DFT results

crystal & symmetry & case & observed & theory & remark & result \\
\hline
C1 N3 V1 W3 & Pmm2 & - & - & LDA & - & density of states N(E) averaged over approximately E_F ± 0.2 eV 0.409 states/eV per atom \\
Ag4 Ba1 Ge2 Si2 Sr1 & Amm2 & - & - & WC & - & density of states N(E) averaged over approximately E_F ± 0.2 eV 0.333 states/eV per atom \\
BaAuZn2Ga & I4mm & - & - & r2SCAN & - & formation energy per atom -0.46 eV atom⁻¹ \\
B2 N1 P1 & Pmc2₁ & - & - & PBEsol & doubtful & ⟨ε_∞⟩ 9.630; orientationally averaged refractive index in the long-wavelength limit 3.103 \\
Ca1 Ge2 Ru2 Sr1 & P4mm & - & - & PBEsol & doubtful & ab-plane electron-phonon resistivity at 300 K 49.84 uOhm cm; phonon-limited electrical resistivity ρ_c at 300 K 257.3 uOhm cm; total EPC strength λ 0.193; electron mean free path (EMFP) at 300 K 7.343 nm \\
Ag1 Be1 Cu1 Ge1 S4 & I4̄ & - & - & r2SCAN & - & crystal density 4.286 g/cm³; mean NN distance 2.226 angstrom; cell parameter a 5.116 angstrom; c-axis length 11.29 angstrom; average distance from the S site to its 4 nearest neighbors 2.300 angstrom \\
RbNbSe3 & Cmc21 & - & - & PBEsol & - & min. optical phonon freq. at Γ (imag. as negative) -27.85 1/cm \\
Ga1 V1 & Cmcm & - & - & HSE06 & - & min. optical phonon freq. at Γ (imag. as negative) -90.62 1/cm \\
Au1 Lu3 O6 & P1̄ & - & - & HSE06 & - & theoretical energy band gap 3.64 eV \\
MgZnSe2 & Pmma & - & - & PBEsol & - & Debye temperature Θ_D from the average sound velocity 232.3 K \\
Ir1 Ru3 & P6̄m2 & - & - & LDA & - & theoretical energy band gap 0.00 eV \\
Ge2 Pt1 S4 Se2 & Cm & - & - & r²SCAN+rVV10 & - & conduction-band effective mass 0.46 m_0 \\
Ag3 Cu1 In2 & Pm & - & - & PET-OMat-S (machine-learned potential) & without LO-TO splitting & highest Γ-point phonon frequency 162 1/cm \\
Ca2 Cl2 S1 & R3̄m & - & - & PET-OMat-S+D3(BJ) (machine-learned potential) & - & formation energy per atom -2.54 eV atom⁻¹ \\
Cr1 O7 P2 Zn1 & P1 & - & - & PBEsol & doubtful & largest on-site spin moment 3.181 Bohr magnetons \\
SrLaPSe & R3m & - & - & PET-MAD-S 1.6 (machine-learned potential) & - & min. optical phonon freq. at Γ (imag. as negative) 92.50 1/cm \\
Ac1 Cs1 S2 & P6₃/mmc & - & - & LDA & - & Debye temperature Θ_D from the average sound velocity 201.2 K \\
Hg4 Mg1 S1 Te4 & Imm2 & -3% [001] uniaxial strain, lateral dimensions fixed & - & HSE06 & - & theoretical energy band gap 0.41 eV \\
NbWRhAl & P4mm & - & - & PET-MAD-S 1.6 (machine-learned potential) & - & isotropic shear modulus μ (Hill approximation) 62.90 GPa; Hill Young's modulus E_H 170.4 GPa; elastic stiffness c11 249.4 GPa; elastic stiffness c12 190.7 GPa; elastic stiffness c13 149.1 GPa; elastic stiffness c33 277.4 GPa \\
Rb2TlKH4 & Cmmm & - & - & BEEF-vdW & - & atomic volume 25.7 Å³/atom \\
Cs2 Pb2 S2 Se2 Sr1 & C2/m & - & - & mBJ & - & theoretical minimum vertical band gap 2.005 eV \\
Cu1 La1 Ni1 Zn1 & R3m & - & - & PBEsol & without LO-TO splitting & highest Γ-point phonon frequency 232 1/cm \\
B1 C1 Rb1 & P6₃/mmc & - & - & HSEsol & - & theoretical energy band gap 0.57 eV \\
Ga (gallium) & Cmcm & at 9 GPa & Ga (Cmce) at ambient pressure: density 5.95 g/cm³ (293 K); Ga (Cmcm): a = 2.9, b = 8.13, c = 3.17 Å (257 K, diffraction, on the paper's own axes) & PBEsol & - & cell parameter a 2.645 angstrom; c-axis length 3.138 angstrom; crystal density 7.117 g/cm³; mean NN distance 2.607 angstrom; min. Ga–1NN distance 2.607 angstrom; longest Ga–X distance (X = first-shell neighbor) 2.755 angstrom \\